{"formula": "Au2ZnSiO4", "sg": "P-3m1, trigonal", "xc": "PBE+D3(BJ)", "remark": "doubtful", "density of states N(E) averaged over approximately EF ± 0.4 eV [states/eV per atom]": 0.551}
{"formula": "delta-MoN", "sg": "P63mc, hexagonal", "case": "neutral vacant Mo site (site 2 of 2), 32-atom cell, N-rich", "xc": "DFT-LDA", "remark": "doubtful: it includes the strain energy of another functional's geometry", "E_form [eV]": -0.08}
{"formula": "Al2Ge2O7(001) surface", "sg": "C2/c, monoclinic", "case": "4.6 Å film", "xc": "GGA-PBEsol", "ionisation energy [eV]": 6.62}
{"formula": "Mg2GeSiN4", "sg": "P21, monoclinic", "case": "S substituting for N (site 4 of 4), 1 in 16", "xc": "vdW-DF", "remark": "doubtful: it includes the strain energy of another functional's geometry", "substitution energy E_sub [eV]": 3.01}
{"formula": "CdHgSeTe", "sg": "P3m1, trigonal", "case": "neutral vacant Se site, 36-atom cell, from the pure elements", "xc": "r²SCAN", "remark": "doubtful: it includes the strain energy of another functional's geometry", "E_form [eV]": 1.41}
{"formula": "ZrN", "sg": "P63/mmc", "case": "(10-10) surface, 5.5 Å film", "xc": "GGA-PBE", "E_vac − EF [eV]": 3.83, "measured": "ZrN (Fm-3m): work function = 3.9 eV"}
{"formula": "LiBC5(010) surface", "sg": "Amm2, orthorhombic", "case": "3.8 Å film", "xc": "RPBE", "calculated band gap [eV]": 0.00}
{"formula": "B2 CoFe(110) surface", "sg": "Pm-3m, cubic", "case": "5.9 Å film", "xc": "GGA-PBE", "E_vac − EF [eV]": 4.87}
{"formula": "La2Si2O7", "sg": "P21/m", "case": "Cl substituting for O (site 4 of 5), 1 in 28", "xc": "r²SCAN", "calculated largest energy gap near the Fermi level [eV]": 4.605, "calculated energy separation between the highest filled and lowest empty states [eV]": 0.460}
{"formula": "HfMoCN", "sg": "P3m1", "case": "(11-20) surface, 7.5 Å film", "xc": "GGA-PBE", "surface energy σ [J m⁻²]": 2.53}
{"formula": "SiO2", "sg": "I41/amd, tetragonal", "case": "Ag substituting for Si, 1 in 10", "xc": "GGA-PBEsol", "remark": "doubtful", "substitution energy E_sub [eV]": 10.85}
{"formula": "phenacite-type Ge3N4(0001) surface", "case": "4.7 Å film", "xc": "GGA-PBE", "surface energy σ [J m⁻²]": 2.00}
{"formula": "Y2BiSb", "sg": "P4/mmm, tetragonal", "xc": "MACE-MPA-0 (machine-learned potential)", "bulk modulus B [GPa]": 55}
{"formula": "KRbTa2O6", "sg": "C2/m, monoclinic", "xc": "DFT-LDA", "electron effective mass [m_0]": 2.70}
{"formula": "TaWS3Te", "sg": "P3m1, trigonal", "case": "Cl substituting for S (site 3 of 3), 16.7% Cl", "xc": "optB86b-vdW", "remark": "doubtful", "density of states N(E) averaged over approximately EF ± 0.4 eV [states/eV per atom]": 0.217}
{"formula": "Pd3AgCu2Sn2", "sg": "Pm, monoclinic", "xc": "GGA-PBE", "E_f [eV atom⁻¹]": -0.25}
{"formula": "vacancy-ordered double perovskite Cs2SnBr6(111) surface", "case": "12.5 Å film", "xc": "PBE+D3", "ionisation energy [eV]": 6.21}
{"formula": "Si3GeC2O4", "sg": "C2, monoclinic", "xc": "r2SCAN+D3(BJ)", "average interlayer spacing [Å]": 6.065}
{"formula": "MnFe", "sg": "Pm-3m, cubic", "case": "Zn substituting for Mn, 6.25% Zn", "xc": "DFT-LDA", "spin polarization near the Fermi level [%]": 46.69, "total spin moment per cell [μ_B]": 42.1, "largest atomic spin magnetic moment [μ_B]": 1.561}
{"formula": "HfO2", "sg": "P42/nmc", "xc": "SevenNet-l3i5 (machine-learned potential)", "E_f [eV atom⁻¹]": -3.50, "measured": "HfO2 (phase not stated): formation enthalpy = -1140 kJ/mol (298 K)"}
{"formula": "TaPO5", "sg": "C2/c", "case": "As substituting for P, 1 in 4", "xc": "r²SCAN", "length of lattice vector a [Å]": 7.516, "unit-cell parameter b [Å]": 7.424, "unit-cell parameter c [Å]": 7.446, "mean distance between the dopant and its 4 nearest neighbours [Å]": 1.682, "relative variation of the volume per atom [%]": 1.833}
{"formula": "YRe2SiB", "sg": "Cmcm", "xc": "GGA-PBE", "E_f [eV atom⁻¹]": -0.44}
{"formula": "TaNbTiSi6", "sg": "P2, monoclinic", "case": "In substituting for Si (next to 1 Nb, 5 Si, 1 Ta and 3 Ti), 1 in 24", "xc": "GGA-PBE", "density of states N(E) averaged over approximately EF ± 0.4 eV [states/eV per atom]": 0.293}
{"formula": "KHg2", "sg": "Imma, orthorhombic", "case": "neutral vacant Hg site, 24-atom cell", "xc": "r²SCAN", "density of states N(E) averaged over approximately EF ± 0.4 eV [states/eV per atom]": 0.441}
{"formula": "Ti2SiGe", "sg": "Pmmm, orthorhombic", "case": "Ga substituting for Si, 1 in 8", "xc": "DFT-LDA", "remark": "doubtful: it includes the strain energy of another functional's geometry", "substitution energy E_sub [eV]": 0.12}
{"formula": "beta-Sn3N4(0001) surface", "case": "3.4 Å film", "xc": "GGA-PBE", "electron affinity [eV]": 5.06}
{"formula": "WMoS3Te", "sg": "Pmn21, orthorhombic", "case": "two-dimensional crystal, 2 layers", "xc": "HSE06@PBE", "calculated band gap [eV]": 1.16}
{"formula": "NaMoSO", "sg": "R3m, rhombohedral", "xc": "GGA-PBEsol", "E_f [eV atom⁻¹]": -1.18}
{"formula": "Sn2GeSi5", "sg": "Amm2, orthorhombic", "case": "neutral vacant Sn site (next to 4 Si), 32-atom cell, from the pure elements", "xc": "rSCAN", "remark": "doubtful: it includes the strain energy of another functional's geometry", "E_form [eV]": 2.70}
{"formula": "TiNbO4(100) surface", "sg": "Cmmm, orthorhombic", "case": "9.9 Å film", "xc": "GGA-PBE", "remark": "doubtful: it includes the strain energy of another functional's geometry", "surface energy σ [J m⁻²]": 0.73}
{"formula": "BaMgC2O6", "sg": "R-3m", "xc": "r²SCAN", "atomic volume [Å³ per atom]": 12.1, "measured": "volume = 12.21 Å³/atom (diffraction)"}
{"formula": "Na4Ag4Se2TeS", "sg": "I4mm", "xc": "GGA-PBE", "remark": "doubtful: the gap is so narrow that the bands may be inverted", "electron effective mass [m_0]": 0.07}